DFT results

Compound	Space group	System	experiment	Method	Remark	Result
BaAu2P4	Fddd	-	-	r2SCAN	-	crystallographic density Dx 6.67 g/cm³; energy relative to the most stable decomposition products -40 meV atom⁻¹; E_coh 3.79 eV per atom
RbLa2CuS6	C2/m	-	-	r2SCAN+rVV10	-	mean atomic volume 25.1 A^3/atom
orthorhombic LuY2O4I	No. 38	-	-	HSE06	-	mean atomic volume 17.4 A^3/atom
rhombohedral BaGeF6	No. 166	-	density 4.56 g/cm³	r2SCAN	-	crystallographic density Dx 4.85 g/cm³; energy relative to the most stable decomposition products -123 meV atom⁻¹; E_coh 4.74 eV per atom
Li2Mg3Te4	P-3m1	-	-	HSEsol	-	mean atomic volume 24.2 A^3/atom
triclinic AgBPO2F5	No. 1	-	-	r2SCAN	-	mean atomic volume 14.8 A^3/atom
LiPO3	C2/c	-	-	G0W0 from r2SCAN, before the exciton	-	calculated fundamental gap from G0W0 without electron–hole interaction 9.99 eV
Be4SiB4	Cc	-	-	PBE	-	calculated bandgap energy 0.09 eV
tetragonal Cr2ReO6	No. 136	-	-	r2SCAN	-	crystallographic density Dx 6.98 g/cm³; energy relative to the most stable decomposition products 10 meV atom⁻¹; E_coh 5.63 eV per atom
Cu2S	C2/c	-	Cu2S (γ): smallest direct gap 1.83 eV (film, 300 K, transmission and reflection)	HSE06	-	calculated direct band gap 1.72 eV
orthorhombic Na2MoO4	No. 63	-	-	r2SCAN	-	shear modulus μ 19.8 GPa; elastic modulus (E) 51 GPa
tetragonal Mn2CrF6	No. 136	element: Cr	-	r2SCAN+U (U by linear response)	-	r2SCAN bandgap with only the r2SCAN-derived Hubbard U 3.62 eV
tetragonal Nb5Cu4Si4	No. 87	-	-	r2SCAN	-	crystallographic density Dx 7.42 g/cm³; energy relative to the most stable decomposition products -13 meV atom⁻¹; E_coh 5.65 eV per atom; total density of states (TDOS) at EF 0.28 per eV per atom
cubic LiNi7	No. 225	-	-	r2SCAN	-	highest magnetic moment on any atom 0.76 μ_B; saturation magnetization 0.62 T; unsigned degree of spin polarisation at EF 67 %; ferromagnetic stabilization energy relative to the lowest competing magnetic order 55 meV per magnetic atom
hexagonal WBe4C3	No. 194	-	-	r2SCAN+rVV10	-	formation enthalpy -0.25 eV per atom
defect chalcopyrite ZnAl2Te4	-	-	-	r2SCAN	-	formation enthalpy -0.58 eV per atom
GdPt5	P6/mmm	-	-	r2SCAN	-	net magnetization 1.17 μ_B/atom
LuSCl	Pmmn	-	-	PBE	-	net magnetization 0.00 μ_B/atom
cubic Tl2SnCl6	No. 225	-	volume 27.53 Å³/atom (diffraction)	r2SCAN+rVV10	-	mean atomic volume 26.7 A^3/atom
NbS2I2	C2/m	-	-	an optimally tuned hybrid (PBE-based, with a spin-orbit correction)	-	excess of the minimum direct energy gap over Eg as predicted by the optimally tuned hybrid 0.11 eV
Li3N	P6/mmm	-	band gap 2.2 eV (300 K)	DD-r2SCANH	-	calculated bandgap energy 2.66 eV
tetragonal Ba4PdH2F6	No. 139	-	-	r2SCAN	-	calculated direct band gap 1.84 eV
cubic TiGa3	No. 221	-	TiGa3 (I4/mmm): volume 15.75 Å³/atom (diffraction)	r2SCAN	-	mean atomic volume 15.4 A^3/atom
hexagonal Y2BeSi3	No. 191	-	-	r2SCAN	-	mean atomic volume 18.0 A^3/atom
cubic Zr2RhCd	No. 225	-	-	r2SCAN	-	net magnetization 0.00 μ_B/atom
orthorhombic MnFeGaO4	No. 74	-	-	r2SCAN	-	mean atomic volume 10.6 A^3/atom
tetragonal NaYCl4	No. 88	-	-	r2SCANh	-	calculated direct band gap 5.70 eV; crystallographic density Dx 2.83 g/cm³; energy relative to the most stable decomposition products 54 meV atom⁻¹
monoclinic Rb3(OH)3·2H2O	No. 6	-	-	r2SCAN+rVV10	-	crystallographic density Dx 3.16 g/cm³; E_coh 3.55 eV per atom
orthorhombic UCoSi	No. 62	-	-	r2SCAN	the magnetic order is undecided	net magnetization 0.00 μ_B/atom
CaH(BH4)	Pmn21	-	-	r2SCAN	-	formation enthalpy -0.44 eV per atom
tetragonal MgPt2Cu	No. 123	-	-	PBE	-	crystallographic density Dx 13.42 g/cm³; energy relative to the most stable decomposition products -14 meV atom⁻¹; E_coh 4.56 eV per atom; total density of states (TDOS) at EF 0.45 per eV per atom
monoclinic Eu2SiO4	No. 11	-	-	r2SCAN+U, with Eu²⁺ and U = 5 eV	-	lowest-lying empty 4f level position calculated with r2SCAN + Hubbard U 12.9 eV; position of the highest occupied 4f level (r2SCAN+U) 2.4 eV